| Compound | Symmetry | Theory | V/N [Å³/atom] | expt. |
|---|---|---|---|---|
| CuTaO3 | C2/m | DFT-PBEsol | 13.8 | - |
| Gd2LuYSi2O10 | P-1 | DFT-r2SCAN | 12.6 | - |
| K2NiC2 | P-3m1 | r2SCAN+rVV10 | 21.8 | - |
| GdIn12Al3F24 | Fmmm | HSEsol | 18.9 | - |
| Ba3Sr2Sc4NbO13 | P4/mmm | DFT-PBEsol | 14.3 | - |
| Na2Mg2Zr8In3N4 | P3m1 | DFT-PBEsol | 18.9 | - |
| Pr3Cu4Sn4 | Immm | DFT-r2SCAN | 22.2 | - |
| (H3O)6Sn2SbCl18·24H2O | P-1 | r2SCAN+rVV10 | 11.0 | - |
| Ta17Zn5 | P2/m | DFT-r2SCAN | 17.3 | - |
| VO(AsO4) | P4/n | r2SCAN+rVV10 | 11.7 | VO(AsO4) (P21/c): volume 11.92 Å³/atom (298 K, diffraction) |
| Na2Mg2NiGa4Al18Ti2O41 | Cm | DFT-r2SCAN | 10.1 | - |
| Cs2Zr9Ru12Al5Sn2 | P-4m2 | DFT-PBEsol | 19.6 | - |
| Lu2Th(CN2)5 | Pmmm | DFT-r2SCAN | 15.4 | - |
| Tl2HfF6 | C2/m | DFT-r2SCAN | 19.3 | - |
| BaMg2N2 | P-3m1 | r2SCAN+rVV10 | 15.6 | - |
| V16Cd8C11 | R-3m | DFT-PBEsol | 12.0 | - |
| Co3B4 | Immm | DFT-r2SCAN | 7.6 | - |
| Dy2Ru2GaSi3 | Pm | DFT-r2SCAN | 18.0 | - |
| Ag7ZnGa7MoTe4S12 | P1 | DFT-r2SCAN | 23.3 | - |
| La2Ni2Br | P-6m2 | DFT-r2SCAN | 24.5 | - |
| ordered K0.25Na0.75GaTe2 | P422 | r2SCAN+rVV10 | 29.1 | - |
| ZnIn(PO4)(SO4) | I-4m2 | DFT-r2SCAN | 10.7 | - |
| Ba2MgTe3 | Pnma | DFT-HSE06 | 37.6 | - |
| Ba3Pd2 | Pnnm | DFT-r2SCAN | 36.9 | - |
| Ba2Nd2Fe4O11 | Cmmm | r2SCAN+U | 12.8 | Ba2Nd2Fe4O11 (Pmna): volume 12.74 Å³/atom (diffraction) |
| ordered Zr0.75Ti0.25N | R-3m | DFT-r2SCAN | 11.4 | - |
| BaAc2Al2TiO9 | P63/mmc | DFT-r2SCAN | 12.1 | - |
| MgSc2Ga2O7 | P6_3mc | DFT-r2SCAN | 11.1 | - |
| Ta2O5 | Imma | r2SCAN+rVV10 | 15.2 | Ta2O5 (Pmmm): volume 12.73 Å³/atom (diffraction) |
| Rb2NaGaF6 | Fm-3m | DFT-r2SCAN | 14.7 | - |
| PbTaO2N | P3_1 | DFT-r2SCAN | 13.5 | - |
| Mg4Te3S | Pmm2 | HSEsol | 30.0 | - |